zircon VScO4 | HSE06 | atomic volume 11.7 Å³/atom; vs measured: volume 11.79 Å³/atom (296 K, diffraction)